{"compound": "tetragonal HfNi2Si3", "space_group": "I4/mmm", "method": "r2SCAN", "volume [Å³/atom]": 15.2}
{"compound": "monoclinic LaNiTeO6", "space_group": "C2", "method": "r2SCAN", "volume [Å³/atom]": 13.1}
{"compound": "orthorhombic Nd4ZnTe3", "space_group": "Cmmm", "method": "r2SCAN+rVV10", "volume [Å³/atom]": 30.8}
{"compound": "rhombohedral CdGaSbTe", "space_group": "R3m", "method": "HSE06", "volume [Å³/atom]": 31.9}
{"compound": "SrTiSi2O7", "space_group": "Cmcm", "method": "r2SCAN", "volume [Å³/atom]": 12.5}
{"compound": "rhombohedral MgTiN2", "space_group": "R-3m", "method": "r2SCAN", "volume [Å³/atom]": 9.8}
{"compound": "tetragonal ZrNi2Al5", "space_group": "I4/mmm", "method": "r2SCAN+rVV10", "volume [Å³/atom]": 14.4}
{"compound": "CaCrO3", "space_group": "Pnma", "method": "r2SCAN", "volume [Å³/atom]": 10.4}
{"compound": "orthorhombic MgMnSnO4", "space_group": "Imma", "method": "r2SCAN+U", "volume [Å³/atom]": 12.0}
{"compound": "cubic Mg2IrAl", "space_group": "F-43m", "method": "r2SCAN", "volume [Å³/atom]": 15.6}
{"compound": "antiperovskite Ti3InN", "method": "PBEsol", "volume [Å³/atom]": 14.3}
{"compound": "trigonal LiPrAg2P2", "space_group": "P-3m1", "method": "r2SCAN+rVV10", "volume [Å³/atom]": 18.3}
{"compound": "MgZr2Cu", "space_group": "P4mm", "method": "r2SCAN", "volume [Å³/atom]": 19.9}
{"compound": "orthorhombic K8Bi2Te", "space_group": "Immm", "method": "HSE06", "volume [Å³/atom]": 42.2}
{"compound": "orthorhombic Mn2Co3Ga", "space_group": "Cmmm", "method": "r2SCAN", "volume [Å³/atom]": 11.8}
{"compound": "hexagonal Ti5Ga3O", "space_group": "P63/mcm", "method": "r2SCAN", "volume [Å³/atom]": 14.4}
{"compound": "monoclinic Zr2Fe3Ni4", "space_group": "C2/m", "method": "r2SCAN+rVV10", "volume [Å³/atom]": 13.1}
{"compound": "tetragonal CuIn3Sb2Te2", "space_group": "P-4m2", "method": "HSEsol", "volume [Å³/atom]": 31.7}
{"compound": "monoclinic ZrTaO4", "space_group": "P21/c", "method": "HSE06", "volume [Å³/atom]": 12.3}
{"compound": "orthorhombic La2Hg3", "space_group": "Cmcm", "method": "r2SCAN", "volume [Å³/atom]": 28.2}
{"compound": "orthorhombic Cu2SiTe2Se", "space_group": "Cmc21", "method": "r2SCAN", "volume [Å³/atom]": 24.1}
{"compound": "monoclinic Zn3Ta2O8", "space_group": "C2/c", "method": "r2SCAN", "volume [Å³/atom]": 11.2, "expt.": "volume 12.26 Å³/atom (diffraction)"}
{"compound": "rhombohedral GeSb2Se4", "space_group": "R3m", "method": "r2SCAN+rVV10", "volume [Å³/atom]": 25.9}
{"compound": "tetragonal V5Ru2Os", "space_group": "I4/mmm", "method": "r2SCAN+rVV10", "volume [Å³/atom]": 13.2}